Simulation summary

the copper indium aluminum oxide Cu₂InAlO₄ (P3̄m1) was studied in WC (remark: doubtful), where its harmonic average of the effective mass of holes over crystal directions equals 3.275 m_e.
intermetallic PdAu₃ (I4/mmm) (uniaxially strained by +1.5% along [001]) was studied in vdW-DF-cx, where its electronic density of states near the Fermi level (within about 0.2 eV) equals 0.334 states/eV per atom and its average band velocity magnitude at EF equals 8.975 10⁵ m/s.
the lead magnesium selenide PbMgSe₂ (P6̄m2) was studied in LDA, where its E_form equals -0.55 eV atom⁻¹.
the lutetium gallium antimonide LuGaSb (Imma) was studied in PBE, where its volumetric mass density equals 8.231 g/cm3, its mean distance to the closest neighbouring atom equals 2.808 Å, its lattice parameter along the a axis equals 4.951 Å, its b equals 7.726 Å, its cell parameter along the c axis equals 7.731 Å and its average of the 12 shortest interatomic distances from the Sb site equals 3.331 Å.
hexagonal HfB₂ was studied in r²SCAN, where its lowest zone-center optical phonon frequency (negative if imaginary) equals 447.5 cm^-1.
beta-Mn₂V₂O₇ (C2/m) (uniaxially strained by +1.5% along [100]) was studied in r²SCAN, where its longest Mn bond length in the first coordination shell equals 2.220 Å and its average lateral strain equals -0.478 %.
Within PBE, the hafnium niobium oxide HfNbO₄ (R3̄m) is found to have a volumetric mass density of 8.635 g/cm3, a mean distance to the closest neighbouring atom of 2.180 Å, a lattice parameter along the a axis of 3.562 Å, a cell parameter along the c axis of 17.61 Å and an average of the 8 shortest interatomic distances from the Nb site of 2.177 Å.
A 2D sheet of CdSeMoO₆ (biaxially strained in plane by -1.5%) was studied in WC, where its harmonic average of the effective mass of holes over crystal directions equals 2.215 m_e, its E(ε) − E(0) equals 2.799 meV/atom and its mean in-plane stress (σxx + σyy)/2 (negative in compression) equals -2.049 N/m.
Ba2SnTiO6 (P4/mmm) (+3% uniaxial strain along [100]) was studied in revPBE, where its electron effective mass m* equals 0.29 m_e.
Within PBE, the titanium oxide TiO₂ (P4₂/nmc) (under 2 GPa) is found to have a lowest zone-center optical phonon frequency (negative if imaginary) of -76.29 cm^-1.
the lutetium bismuth titanium oxide LuBiTi₂O₆ (P4/mmm) was studied in PBEsol, where its computed band gap equals 0.00 eV.
the tungsten selenide WSe₃ (Pm3̄m) was studied in rVV10, where its lowest zone-center optical phonon frequency (negative if imaginary) equals -78.45 cm^-1.
Within PET-MAD-S 1.6 (machine-learned potential), the lead magnesium selenide Pb₃MgSe₄ (R3̄m) is found to have a lowest zone-center optical phonon frequency (negative if imaginary) of 36.01 cm^-1.
A 2D sheet of tungsten oxide WO₂ was studied in PBEsol, where its ionization energy equals 6.32 eV.
Within ADP (force field), hcp Nb (P6₃/mmc) (remark: doubtful: it relaxed to a cell whose proportions differ from the given one's by over 8%) is found to have a volume per atom of 17.2 Å^3/atom. When Nb (Im-3m) is measured, the volume is 17.98 Å³/atom (diffraction).
rocksalt TiN (Fm3̄m) ((001) biaxial strain, ε = +0.75%) was studied in MEAM (force field), where its E(ε) − E(0) equals 2.261 meV/atom and its average in-plane stress (tensile positive) equals 4.940 GPa.